DFT results

Compound & Symmetry & System & Method & Remark & Cell volume per atom [Å^3/atom] & measured \\
\hline
CaBaAsBr & R-3m, #166 & - & LDA & - & 32 & - \\
Y2Si2O7 & Fd-3m & - & PBEsol & - & 10 & Y2Si2O7 (C2/m): volume = 12.91 Å³/atom (100 K, diffraction) \\
SnCdPbMgTe4 & P2/m, #10 & - & SevenNet-0 (machine-learned potential) & - & 31 & - \\
ordered Ba0.5Sr0.5FeRhP2 & C222, #21 & - & r²SCAN & - & 18 & - \\
ordered LiBa0.5Ca0.5As & P-3m1, #164 & - & PBEsol & doubtful: it relaxed to a cell whose proportions differ from the given one's by over 8% & 23 & - \\
BeO2 & Pa-3 & - & LDA & - & 6 & - \\
Cd3Zn2Se3Te2 & Cm & - & Stillinger-Weber (force field) & - & 28 & - \\
Na2AcLuS4 & P2/m & - & r²SCAN & - & 25 & - \\
NiPdO2 & R-3m, #166 & biaxially strained by -1% in the (0001) plane & MACE-MPA-0 (machine-learned potential) & - & 11 & - \\
SnCo & Cmcm, #63 & - & HISS & - & 16 & - \\
In2AlGaAs2Sb2 & Pm & - & SG4 & - & 28 & - \\
AlAgMg & Imma, #74 & - & HISS & - & 18 & - \\
ZrCe2CaO6 & R-3, #148 & - & PBEsol & - & 15 & - \\
TaW3CN3 & P3m1 & - & SevenNet-0 (machine-learned potential) & - & 12 & - \\
WZrHf2N4 & P3m1, #156 & - & MACE-MPA-0 (machine-learned potential) & - & 11 & - \\
C49-TiSi2 & - & - & r²SCAN & - & 14 & TiSi2 (Fddd): volume = 14.14 Å³/atom (diffraction) \\